{"compound": "potassium acid fluoride", "space_group": "C2", "method": "r2SCAN meta-GGA", "V/N [Å3/atom]": 13.4, "measured": "KHF2 (I4/mcm): volume = 13.68 Å³/atom (diffraction)"}
{"compound": "Mg3Co4Ge4", "space_group": "Immm", "system": "no spin", "method": "r2SCAN meta-GGA", "V/N [Å3/atom]": 14.5}
{"compound": "LiV4O8", "space_group": "I-4m2", "method": "r2SCAN meta-GGA", "V/N [Å3/atom]": 10.8}
{"compound": "Zr8Mo4O16(PO5)(PO4)7", "space_group": "P1", "method": "r2SCAN+U", "V/N [Å3/atom]": 16.4}
{"compound": "Sr3SnTeS7", "space_group": "R3c", "method": "r2SCANh", "V/N [Å3/atom]": 31.8}
{"compound": "FeIr", "space_group": "I4_1/amd", "method": "r2SCAN meta-GGA", "V/N [Å3/atom]": 13.2}
{"compound": "Lu2WO6", "space_group": "P2_12_12_1", "method": "HSE06 hybrid DFT", "V/N [Å3/atom]": 12.5, "measured": "Lu2WO6 (P2/c): volume = 11.96 Å³/atom (300 K, diffraction)"}
{"compound": "Na3YP6O18", "space_group": "P312", "method": "r2SCAN meta-GGA", "V/N [Å3/atom]": 13.6}
{"compound": "La2PbSb4", "space_group": "P-4m2", "method": "r2SCAN+rVV10", "V/N [Å3/atom]": 32.4}
{"compound": "CoFeAlO4", "space_group": "Imma", "method": "PBE+U", "V/N [Å3/atom]": 10.4}
{"compound": "GaAl(BO3)2", "space_group": "R-3", "method": "HSE06 hybrid DFT", "V/N [Å3/atom]": 8.2}
{"compound": "KTiBr5", "space_group": "R32", "method": "r2SCAN+rVV10", "V/N [Å3/atom]": 31.1}
{"compound": "RbAlF4", "space_group": "P4/mmm", "method": "HSE06 hybrid DFT", "V/N [Å3/atom]": 14.3, "measured": "volume = 14.07 Å³/atom (diffraction)"}
{"compound": "Rb2Te", "space_group": "I4/mmm", "method": "DFT (PBE)", "V/N [Å3/atom]": 44.3}
{"compound": "manganese fluorotitanate", "space_group": "R-3", "method": "r2SCAN+U", "V/N [Å3/atom]": 13.9}
{"compound": "Rb3La2H6", "space_group": "P-3m1", "method": "DFT (PBE)", "V/N [Å3/atom]": 24.5}